Simulation summary

We ran r²SCAN+rVV10 on LiIn3As2Te2 (space group P-4m2, No. 115) and found that its volumetric mass density is 5.21 g/cm3, its energy relative to competing phases is 7 meV atom⁻¹ and its cohesive energy of the solid is 3.13 eV/atom.
When the (10-10) surface of wurtzite ZnTe (space group P63mc) is calculated with DFT-r2SCAN, the surface energy σ is 0.28 J m-2. In the lab, ZnTe (F-43m) shows a surface energy of 0.56 J/m² ((110) face, fracture energy, fracture experiments).
We ran r²SCAN+rVV10 on the RaPb2TeSe2 (01-12) surface (space group P-3m1, No. 164) and found that its surface energy σ is 0.48 J m-2.
We ran DFT-r2SCAN on the Hf2ZrOs3Ir3Al3 (11-20) surface (space group P3m1, No. 156) and found that its WF is 4.50 eV.
We ran RPBE against the same mixture relaxed again on KNaCaLu4O8 (space group P21/m) (compare: mixture) and found that its ΔE_RPBE vs. competing-phase mixture is 19 meV atom⁻¹.
We ran DFT-r2SCAN on Y2Th3Sn3 (space group P63/mcm, No. 193) and found that its net spin moment is 0.00 Bohr magnetons per atom.
We ran DFT-r2SCAN on Ga2S3 (space group P63cm) and found that its volumetric mass density is 2.75 g/cm3, its energy relative to competing phases is 12 meV atom⁻¹ and its cohesive energy of the solid is 3.69 eV/atom. Measurements on Ga2S3 (Cc) find a density of 3.75 g/cm³ and a cohesive energy of 3.92 eV per atom (heats of formation).
When Na4Mg3CdH12 (space group P-1) is calculated with DFT-HSE06, the calculated band gap is 3.24 eV.
We ran DFT-r2SCAN on GdAl23GeSi5O48 (space group Pm, No. 6) and found that its volume per atom is 9.7 Å³/atom.
We ran DFT-HSE06 on SbPO4 (space group P21/m) and found that its net spin moment is 0.00 Bohr magnetons per atom.
When the FeGa4 (110) surface (space group P4/mmm, No. 123) is calculated with DFT-r2SCAN, the surface energy σ is 0.58 J m-2.
We ran r²SCAN+rVV10 on Fr2ZnO2 (space group I4/mmm, No. 139) and found that its volumetric mass density is 6.55 g/cm3 and its energy relative to competing phases is 45 meV atom⁻¹.
When Ce2ZrO6 (space group C2/c, No. 15) is calculated with DFT-r2SCAN, the energy relative to competing phases is 50 meV atom⁻¹.
When Sr3(SO4)F4 (space group Pmma, No. 51) is calculated with DFT-HSE06, the formation energy from the elements is -3.19 eV/atom.
We ran DFT-r2SCAN on CsNa2Ba2H5Br2 (space group I4/mmm, No. 139) and found that its net spin moment is 0.00 Bohr magnetons per atom.
When the NaPtGa2 (0001) surface (space group R-3m, No. 166) is calculated with r²SCAN+rVV10, the WF is 1.88 eV.
When the Mn8Co13As8 (100) surface (space group I-4m2, No. 119) is calculated with DFT-r2SCAN, the surface energy σ is 1.50 J m-2.
When YSc8GaS10 (space group P-1, No. 2) is calculated with DFT-r2SCAN, the formation energy from the elements is -2.06 eV/atom.
We ran r²SCAN+U on CuMg4O5 (space group C2, No. 5) and found that its G is 105 GPa and its elastic modulus is 260 GPa.
When Na3Bi2O6 (space group P2/c, No. 13) is calculated with DFT-r2SCAN, the formation energy from the elements is -1.36 eV/atom.
We ran DFT-r2SCAN on the Sr2ScAsO6 (210) surface (space group Fm-3m, No. 225) and found that its surface energy σ is 1.43 J m-2.
We ran DFT-r2SCAN on Ga15MoN16 (space group Cm, No. 8) (remark: the magnetic order is undecided) and found that its net spin moment is 0.00 Bohr magnetons per atom.
We ran r²SCAN+rVV10 on AlAsO4 (space group P2/c, No. 13) and found that its bulk modulus B is 252 GPa. Experiment gives AlAsO4 (low-quartz type, P3121) a bulk modulus of 36 GPa (single crystal, single-crystal X-ray diffraction in diamond-anvil cell).
We ran r²SCAN+rVV10 on the Hg3Zn3Se4S2 (001) surface (space group P-421m, No. 113) and found that its surface energy σ is 0.25 J m-2.